HISS gives a neutral O vacancy (4-fold site) in BaFeS2O8 [P-3] (36-atom cell) (remark: doubtful) a calculated max. energy gap near EF of 5.712 eV.
DFT (LDA) predicts that a Te_I center (3-fold site) in SrIn₂I₄ [C2/m] (1-in-20 replacement) (remark: doubtful: the moment doesn't fit the electron count, so bands are partly filled on this k-mesh) has a calculated max. energy gap near EF of 1.575 eV and a calculated HOMO-LUMO gap of 0.000 eV.
SOGGA gives a neutral v_O center (site 3 of 4) in MgMnVP₂O₈F₂ [P1̄] (30-atom simulation cell) (remark: doubtful) a calculated max. energy gap near EF of 0.575 eV.
WC predicts that Sc substituting for Ca in rock-salt CaO [Fm-3m] (12.5% Sc) has a calculated max. energy gap near EF of 3.229 eV and a calculated HOMO-LUMO gap of 0.000 eV. Experimentally, undoped CaO (Fm-3m) has a band gap of 7.0 eV.
DSH gives Mg₃Ga₂Si₃N₈ [P4̄] a calculated max. energy gap near EF of 5.068 eV and a calculated HOMO-LUMO gap of 5.068 eV.
HISS predicts that stannite-type copper cadmium tin selenide has a calculated max. energy gap near EF of 1.194 eV and a calculated HOMO-LUMO gap of 1.194 eV. Experimentally, it has a band gap of 0.96 eV.
DFT-HSE06 gives Au substituting for Mn in H2MnP2O7 [C2/c] (1 in 4) a calculated max. energy gap near EF of 3.920 eV, a calculated HOMO-LUMO gap of 0.351 eV, a net μ_spin per cell of 14 μ_B and a max. atomic spin moment ms of 4.428 μ_B.
optB88-vdW gives SnSb₂Te₄ [R3̄m] a calculated max. energy gap near EF of 0.331 eV and a calculated HOMO-LUMO gap of 0.331 eV.
r2SCAN+rVV10 gives a Ta_Hf center in tetragonal perovskite strontium hafnate (Ta doping level: 25%) (remark: doubtful: the moment doesn't fit the electron count, so bands are partly filled on this k-mesh) a calculated max. energy gap near EF of 3.935 eV and a calculated HOMO-LUMO gap of 0.000 eV. In experiments on undoped SrHfO3 (cubic perovskite, Pm-3m), the band gap is 6.1 eV.
DFT-HSE06 predicts that a neutral Cuᵢ center in titanium orthosilicate (TiSiO₄) [P6₃mc] (36-atom simulation cell) (remark: doubtful) has a calculated max. energy gap near EF of 1.929 eV.
DFT-PBEsol predicts that a neutral V_O center in La₂ZnPtO₆ [R3̄] (30-atom simulation cell) has a calculated max. energy gap near EF of 1.522 eV and a calculated HOMO-LUMO gap of 1.522 eV.
M11 gives MgCuVO4 [Cmcm] a calculated max. energy gap near EF of 8.537 eV and a calculated HOMO-LUMO gap of 8.537 eV.